Experimentally, BP (F-43m) has a smallest direct gap of 4.25 eV (film, photo- and electroreflectance). With DFT-HSE06, we obtain for zinc-blende boron monophosphide a calculated minimum direct band gap of 4.34 eV.